DFT results

Within DFT-r2SCAN, B₂PN (P4̄m2) (remark: without LO-TO splitting) is found to have an ω_max(Γ) of 920 1/cm. A sheet of PbZnTe2 (+1% biaxial strain in its plane) was studied in AM05 (remark: without LO-TO splitting), where its ω_max(Γ) equals 201 1/cm. V2RuCoSi2 (R-3m) was studied in SevenNet-0 (machine-learned potential) (remark: without LO-TO splitting), where its ω_max(Γ) equals 321 1/cm. NbMo (Pm3̄m) was studied in DFT-PBEsol (remark: without LO-TO splitting), where its ω_max(Γ) equals 258 1/cm. Within DFT-PBE, Li2ZrTeO6 (R3) (remark: without LO-TO splitting) is found to have an ω_max(Γ) of 767 1/cm. NaZnAs (P4/nmm) ((001) biaxial strain, ε = +0.75%) was studied in DFT-PBEsol (remark: without LO-TO splitting), where its ω_max(Γ) equals 228 1/cm. W₂S₃Se (P3̄m1) (+2.4% (0001) biaxial strain, out-of-plane dimension fixed) was studied in SevenNet-0+D3(BJ) (machine-learned potential) (remark: without LO-TO splitting), where its ω_max(Γ) equals 391 1/cm. Within DFT-PBE, LiBC (P6₃/mmc) (remark: without LO-TO splitting) is found to have an ω_max(Γ) of 1165 1/cm. Measurements on it find a highest zone-centre phonon of 1167 cm⁻¹ (hexagonal, alternating B-C layers, single crystal, polarized Raman backscattering). Ni₂NCl (P3m1) was studied in PET-OMat-S (machine-learned potential) (remark: without LO-TO splitting), where its ω_max(Γ) equals 695 1/cm. Within DFT-PBE, SiGe (P3̄m1) ((112̄0) biaxial strain, ε = +1.6%) (remark: without LO-TO splitting) is found to have an ω_max(Γ) of 459 1/cm. Experimentally, Si0.5Ge0.5 (diamond-type random alloy, Fd-3m) has a highest zone-centre phonon of 490 cm⁻¹ (film, 300 K, Raman scattering). MnBiFe₂O₆ (R3) was studied in PET-OMat-S (machine-learned potential) (remark: not the ground state; without LO-TO splitting), where its ω_max(Γ) equals 591 1/cm. hcp Hf ((101̄0) biaxial strain, ε = +1.5%) was studied in DFT-PBEsol (remark: without LO-TO splitting), where its ω_max(Γ) equals 90 1/cm.